Calculated properties

Q: What does rVV10 give for MoS$_{3}$TaTe [P3m1] (-1% biaxial strain in the (0001) plane) (remark: doubtful: two programs disagree under rVV10)?
A: The net spin moment is 0.1 μ_B/atom.

Q: What does GGA-PBEsol give for B$_{4}$Nb$_{2}$Ti [Immm]?
A: The bulk resistivity at room temperature is 9 μΩ cm.

Q: What does LAK give for CoGa$_{3}$Ni$_{2}$ [P4/mmm]?
A: The DOS within ~0.2 eV of E$_{F}$ is 0.432 states/eV per atom.

Task: estimate the GGA-PBEsol result for CsYHgF6 [P312] (-1% uniaxial strain along [0001]).
Answer: static ε$_{r}$ 7

Task: estimate the CHGNet 0.3.0 (machine-learned potential) result for InY$_{2}$Zn [Fm$\bar{3}$m] (+1% biaxial strain in the (110) plane).
Answer: volume 25 A^3/atom

Q: What does GGA-PBEsol give for Cs$_{2}$HRbTe [P4/mmm]?
A: The calculated minimum direct band gap is 1.882 eV.

Q: What does GGA-PBEsol give for antifluorite SiSr$_{2}$ (+0.8% biaxial strain in the (001) plane)?
A: The strain-induced change in total energy is 0.753 meV atom⁻¹ and the ⟨σ$_{∥}$⟩ (tension positive) is 0.600 GPa.

Experimentally, unstrained GeRu (B20 cubic, P213) has a band gap of 0.15 eV (ceramic, electrical resistivity).
Task: estimate the evGW@r²SCAN result for B20 GeRu (+2% uniaxial strain along [111], other dimensions held) (remark: doubtful).
Answer: calculated bandgap 0.3 eV